wurtzite indium monoantimonide by SevenNet-l3i5 (machine-learned potential) => volume 36.6 Å³ per atom; vs experimental value: InSb (F-43m): volume = 33.85 Å³/atom (diffraction)
K2PtCl6-type rubidium hexachlorohafnate by PET-OMat-S+D3(BJ) (machine-learned potential) => lowest optical phonon at the zone centre (negative if imaginary) 22.40 cm⁻¹
InHgO (P4/mmm) by PBEsol => density of states within about 0.2 eV of the Fermi level 0.400 states/eV per atom
AlB2-type TaB2 (P6/mmm) by PBE => density of states within about 0.2 eV of the Fermi level 0.338 states/eV per atom, mean Fermi velocity 8.604 10⁵ m/s, Drude plasma energy (mean over directions) 8.994 eV, Drude plasma energy (in the basal plane) 8.922 eV, Drude plasma energy (along c) 9.136 eV, resistivity times mean free path, ρλ (mean over directions) 5.850 10⁻¹⁶ Ω m²